DFT results

| Compound | Space group | System | Method | Result | experiment |
|---|---|---|---|---|---|
| orthorhombic B4CO4 | #36 | - | DFT-r2SCAN | rigidity modulus 207.9 GPa; Young's modulus (Y) 493 GPa | - |
| monoclinic CsGaSe3 | #14 | NSP calculation | r2SCAN+rVV10 | volume per atom 31.7 Å³ per atom | CsGaSe3 (P21/c): volume 32.34 Å³/atom (diffraction) |
| monoclinic CoWCl5 | #12 | - | r2SCAN+U+rVV10 | computed band-gap energy 2.22 eV | - |
| orthorhombic B3O4F | #43 | - | DD-r2SCANH | minimum direct energy gap less the fundamental gap with the dielectric-dependent hybrid DD-r²SCANH 0.07 eV | - |